Computed values

[DFT (r2SCAN)] ZrHf3O8(100) (#65), 3.4 Å thick film: surface energy per unit area = 2.26 J/m²
[DFT-PBE] delta′-NbN (#194), vanadium substitutional on Nb, substitution level 1/18: substitution energy E_sub = 0.37 eV
[vdW-DF-cx] NiAl3(11-20) (#166), 8.4 Å thick film: workfunction = 4.04 eV
[DFT (LDA)] baddeleyite-type TaNO(001), 5.1 Å thick film: conduction band minimum below the vacuum level = 5.32 eV
[DFT (r2SCAN)] Ta5Ge3 (#140), As_Ge (10-fold site), 16.7% As substitution: D(E) averaged from about 0.4 eV below to about 0.4 eV above E_F = 0.405 states/eV per atom
[DFT-PBEsol] BaScO2I (Cmcm), neutral Ba vacancy, 30-atom cell: average outward movement of the atoms coordinating the defect site = 0.384 Å, largest atomic shift in the host crystal = 1.292 Å
[r2SCAN+D3(BJ)] Mg2Ag(001) (#139), 20.2 Å thick film (remark: doubtful: the k-mesh, or the interpolation on it, may be too coarse): D(E) averaged from about 0.2 eV below to about 0.2 eV above E_F = 0.263 states/eV per atom
[DFT-PBEsol] gamma-Fe(001), 14.0 Å thick film (remark: not the ground state): workfunction = 4.53 eV [experiment: Fe (γ, Fm-3m): work function = 4.31 eV (thermionic)]
[DFT (LDA)] β-MgCl2 (P-3m1), sheet, 3 layers: calculated direct band gap = 5.175 eV [experiment: bulk MgCl2 (R-3m): band gap = 7.5 eV (estimated from Cl K X-ray emission and absorption spectra)]
[DFT-PBEsol] cubic boron monophosphide, Zn-for-B substitution, site fraction 1/27 (remark: doubtful): net spin magnetisation per cell = 0.384 μ_B, maximum spin magnetic moment on a single atom = 0.036 μ_B
[DFT (LDA)] Sn3SiGe4 (#215), Ga_Sn, substitution level 1/12 (remark: doubtful): D(E) averaged from about 0.4 eV below to about 0.4 eV above E_F = 0.135 states/eV per atom
[DFT-PBEsol] ScAlN2(11-20) (#156), 6.7 Å thick film: surface energy per unit area = 1.59 J/m²
[rSCAN] NaLi3I4 (#221) (remark: doubtful: it includes the strain energy of another functional's geometry): alloy formation enthalpy from the Fm-3m parent compounds NaI and LiI = 15.24 meV/atom
[DFT-PBEsol] InGaAl2N4 (I-4), (100) surface, 11.3 Å film: calculated direct band gap = 0.662 eV
[DFT-PBEsol] ThWB4(010) (#65), 4.8 Å thick film: surface energy per unit area = 2.73 J/m²
[DFT (r2SCAN)] Bi2OS2, two-dimensional crystal: VBM depth below vacuum = 5.18 eV
[SevenNet-0 (machine-learned potential)] Ta4Co2N (#227), neutral H_i, 28-atom cell, chemical potentials of the pure elements: E_f = -0.56 eV
[DFT-PBE] Si3GeO8 (#5): formation enthalpy = -2.50 eV per atom
[PW91] Ni2Cu3, (001) surface slab, approx. thickness: 13 Å, orientation: {110} (parent cubic basis), substitution: Pt for outermost Ni: calculated E_gap = 0.00 eV
[DFT-PBEsol] Al5Ga3Te4Se4, neutral V_Se (site 2 of 3) in a sheet, supercell of 32 atoms: out-of-plane distance between the outermost atoms = 5.443 Å, average outward movement of the atoms coordinating the defect site = 0.164 Å, largest atomic shift in the host crystal = 1.107 Å
[DFT-PBE] Ge5Si2C (P3m1) (remark: doubtful): D(E) averaged from about 0.2 eV below to about 0.2 eV above E_F = 0.082 states/eV per atom
[DFT (LDA)] HfZrGe2O8 (#119), Sb_Ge (site 1 of 2), substitution level 1/6 (remark: doubtful: it includes the strain energy of another functional's geometry): substitution energy E_sub = 3.38 eV
[DFT (r2SCAN)] TiNbRu2 (Fm-3m): volume per atom = 15.1 Å3/atom
[hybrid DFT (HSE06)] SnGeO4 (#65), neutral V_O (next to 1 Ge and 2 Sn), supercell of 24 atoms: calculated energy of the lowest unoccupied state relative to the highest occupied state = 2.418 eV